Simulation summary

crystal  symmetry  case  method  cell volume per atom [Å³ per atom]  experimental value
CaZrNb2N4  Pnnm  -  DFT-r2SCAN  11.5  -
Ba2CoTiO6  P-3m1  -  r²SCAN+U  14.0  -
Mn4Cu2CdP4  Pmm2  -  DFT-r2SCAN  17.4  -
C2H5OCl  P2_1  -  r²SCAN+D4  11.2  -
Na2FeO4  Cmcm  -  r²SCAN+U  13.4  -
RbCrI3  P21/c  -  r²SCAN+rVV10  36.8  RbCrI3 (C2): volume = 37.65 Å³/atom (diffraction)
Hg4AsI5  Cmce  -  r²SCAN+rVV10  36.2  -
Bi2ZnO2Cl4  P-4m2  -  r²SCAN+rVV10  20.5  -
Cs5MnO4  P-1  -  DFT-r2SCAN  27.9  -
TaNb2Os4Ir  Amm2  -  DFT-r2SCAN  15.6  -
O3-NiO2  -  -  r²SCAN+rVV10  9.7  -
NaIO4  Pbcn  -  DFT-r2SCAN  12.7  NaIO4 (I41/a): volume = 14.18 Å³/atom (diffraction)
RhPd2Pt6  Immm  -  DFT-PBE  15.4  -
MoB2  P6_3/mmc  -  DFT-r2SCAN  9.5  MoB2 (P6/mmm): volume = 8.27 Å³/atom (diffraction)
Mg5S4Br2  P3m1  non-spin-polarized  r²SCAN+rVV10  20.6  -
LiMnN  P2_1/c  -  DFT-r2SCAN  10.2  -
CsAuS3  P21/m  -  r²SCAN+rVV10  28.4  -
CaNi2Sn2  P4/nmm  -  DFT-r2SCAN  19.7  -
V5S4  I4/m  -  DFT-r2SCAN  14.0  volume = 14.47 Å³/atom (diffraction)
LiAc2OsO6  P2_1/c  -  DFT-r2SCAN  12.9  -
KBaFe2O4  I-4  -  DFT-r2SCAN  15.2  -
LiNi4In  F-43m  -  DFT-PBEsol  12.5  -
HfWO5  P4/nmm  -  DFT-HSE06  14.9  -
Cs3K3Pd2Pt  P-62m  -  DFT-PBE  39.8  -
LaSbTe  Pnma  -  DFT-PBE  31.9  -
BaMg2Sb2  I4/mmm  -  HSEsol  29.9  BaMg2Sb2 (P-3m1): volume = 31.92 Å³/atom (diffraction)
U3Rh2CuZn3  P-62m  -  DFT-r2SCAN  18.6  -
Sr2(SO4)F2  C2/c  -  DFT-r2SCAN  13.8  -
Cs2SrCl4  I4/mmm  -  r²SCAN+rVV10  38.4  -
Cs2Tl3I6Br  P4mm  -  r²SCAN+rVV10  45.9  -
Cu3PdO4  P4_2/m  -  DFT-r2SCAN  10.4  -
CaFeF6  P4_2/mcm  -  r²SCAN+U  12.1  -